Simulation summary

formula & symmetry & system & theory & remark & result & observed \\
\hline
PtPdGeSi & Pmc21 & - & PBEsol & - & lattice constant a 3.582 Å; lattice constant b 6.089 Å; lattice constant c 5.633 Å; density 10.87 g/cm³; mean distance to the nearest neighbour 2.458 Å; shortest distance between two atoms 2.431 Å & - \\
CoNiGeSi & P21 & (001) surface, 4.5 Å film & PBE & doubtful: it includes the strain energy of another functional's geometry & surface energy 0.87 J/m2 & - \\
chalcopyrite CuInSe2 & I-42d & (110) surface, 4.2 Å film & PBE & - & ionization energy 5.30 eV & CuInSe2 (I-42d): ionisation energy = 5.65 eV (single crystal, (011) face, photoelectron spectroscopy) \\
AgPt3Au2 & C2, No. 5 & (100) facet, 9.3 Å slab & rev-vdW-DF2 & doubtful: it includes the strain energy of another functional's geometry & surface energy 1.43 J/m2 & - \\